Compound  Symmetry  System  Functional  Remark  Result  expt.
Al3 Ga1 N4  No. 115  -  DFT-PBEsol  -  unit-cell parameter a 3.120 Å; unit-cell parameter c 8.795 Å; calculated density 4.010 g cm⁻³; average nearest-neighbor distance 1.901 Å; minimum first-shell distance around N 1.892 Å; longest N bond length in the first coordination shell 1.943 Å  -
Mg1 O2 Zn1  No. 156  biaxially strained by -2% in the (10-10) plane  CHGNet 0.3.0 (machine-learned potential)  -  atomic volume 10 Å³/atom  -
Ga1 In1 Se2  -  2D slab  DFT-PBE  doubtful  ionisation energy 5.9 eV  -
Mn6Ga2CN  P4/mmm  -0.75% uniaxial strain along [001]  DFT-PBE  -  computed band gap E_g 0.0 eV  -
AgLaO2  R-3m  -  DFT-PBEsol  -  computed band gap E_g 1.6 eV  -
C1 N2 V1 Zr2  No. 71  -  DFT-PBEsol  doubtful: it includes the strain energy of another functional's geometry  formation energy from the elements -1.3 eV atom⁻¹  -
In2 N5 Sc2 Y1  No. 44  +2% equibiaxial strain in (001), other strain components zero  DFT-PBEsol  -  directional harmonic mean hole mass ⟨1/m_h*⟩⁻¹ 0.292 m_e  -
CuC2N2S2  P-1  -  DFT-PBE  doubtful: it includes the strain energy of another functional's geometry  formation energy from the elements 0.3 eV atom⁻¹  -
Ge5SiN8  Pm  -2% biaxial strain in the (100) plane  DFT-PBEsol  -  longest N bond length in the first coordination shell 1.862 Å; out-of-plane strain normal to (100) 1.687 %  -
Ti3Ga  I4/mmm  -  DFT-PBEsol  -  density of states within about 0.2 eV of the Fermi energy 0.940 states/eV per atom; average electron speed at the Fermi level 2.547 10⁵ m/s  -
Au4 K1 La1 O8  No. 82  biaxially strained by +1% in the (001) plane  DFT-PBEsol  -  out-of-plane strain normal to (001) -0.702 %  -
Li8 O6 V1  No. 148  -  DFT (LDA)  doubtful  density of states within about 0.4 eV of the Fermi energy 0.245 states/eV per atom; spin polarization near the Fermi level 97.77 %  -
Al1 B1 Ga2 N4  No. 25  -  r²SCAN+D3(BJ)  -  electron band mass 0.30 m_e  -
InGaAl2N4  Pm  -  DFT-PBEsol  without LO-TO splitting  highest Γ-point phonon frequency 721 1/cm  -
TaNbSiGe  Pmm2  at 3 GPa  DFT-PBEsol  -  longest Si bond length in the first coordination shell 3.187 Å; volume strain ε_V -1.643 %  -
Ta1 W1  No. 65  biaxially strained by -1.2% in the (001) plane  LAK  -  atomic volume 17 Å³/atom  -
zirconium(IV) sulfide  No. 205  -  PBE+D3(BJ)  -  atomic volume 21 Å³/atom  -
Hf3Se5Te  -  sheet, +1.2% biaxial strain in its plane  DFT-PBE  -  ionisation energy 5.2 eV  -
Mo1 S2 Te2 W1  No. 187  -  PBE+D3(BJ)  -  calculated density 8.132 g cm⁻³; average nearest-neighbor distance 2.563 Å; unit-cell parameter a 3.302 Å; unit-cell parameter c 12.95 Å; mean W-site bond distance (CN = 6) 2.442 Å  -
B4 Co1 Fe3  No. 44  +0.5% strain applied along the [100] axis  DFT-PBE  -  density of states within about 0.2 eV of the Fermi energy 0.561 states/eV per atom; spin polarization near the Fermi level -54.90 %; largest single-site spin moment (m_max) 1.627 Bohr magnetons; strain energy 0.173 meV/atom; σ_uniaxial (tensile > 0) 1.583 GPa  -
Mg1 Mn3 S4  No. 115  -  DFT (LDA)  -  electron band mass 1.49 m_e  -
yttrium nickel borocarbide  No. 139  at a pressure of 10 GPa  DFT-PBEsol  -  computed band gap E_g 0.0 eV  YNi2B2C (I4/mmm) at ambient pressure: band gap 0 eV (a metal, no gap)
α-titanium aluminum carbide 312  -  -  DFT (r2SCAN)  -  calculated density 4.244 g cm⁻³; average nearest-neighbor distance 2.232 Å; unit-cell parameter a 3.072 Å; unit-cell parameter c 18.63 Å; d_avg (Ti site to first-shell neighbours) 2.136 Å  density 4.25 g/cm³ (hexagonal MAX phase, theoretical density), a = 3.062, c = 18.544 Å (powder XRD)
La1 Si4 Ti3  No. 6  biaxially strained by -1.2% in the (010) plane  DFT (LDA)  -  density of states within about 0.2 eV of the Fermi energy 0.566 states/eV per atom; strain energy 3.321 meV/atom; average in-plane normal stress (+ tensile, − compressive) -2.485 GPa  -
CsCl-type LiHg  No. 221  -  MACE-MPA-0 (machine-learned potential)  without LO-TO splitting  highest Γ-point phonon frequency 240 1/cm  -
D022 TiAl3  I4/mmm  -  LAK  -  density of states within about 0.2 eV of the Fermi energy 0.399 states/eV per atom; average electron speed at the Fermi level 5.114 10⁵ m/s  -
CdZnTe2  P3m1  +1.6% biaxial strain in the (0001) plane, other dimensions held  DFT-PBE  -  computed smallest valence-to-conduction band gap at the same k-point 0.552 eV  -
Ir2 Pd1  No. 139  -1% strain applied along the [001] axis  DFT-PBE  -  density of states within about 0.2 eV of the Fermi energy 1.312 states/eV per atom; strain energy 0.999 meV/atom; σ_uniaxial (tensile > 0) -2.491 GPa  -
Pt1 Se4 Ti1  -  2D slab, at the lattice parameters of SnPtSe4  HSE03  -  computed smallest valence-to-conduction band gap at the same k-point 1.146 eV  -
Cd3 Mg3 S1 Se5  No. 156  -  LAK  doubtful: it includes the strain energy of another functional's geometry  formation energy from the elements -1.1 eV atom⁻¹  -
Hg1 Mg1 O2  No. 156  -  DFT-PBE  without LO-TO splitting  highest Γ-point phonon frequency 548 1/cm  -
Fe3 Ni2  No. 12  -  DFT-PBE  -  magnetization M 1.8 μ_B/atom  Fe0.6Ni0.4 (alloy, Fm-3m): saturation moment per atom 1.82 μB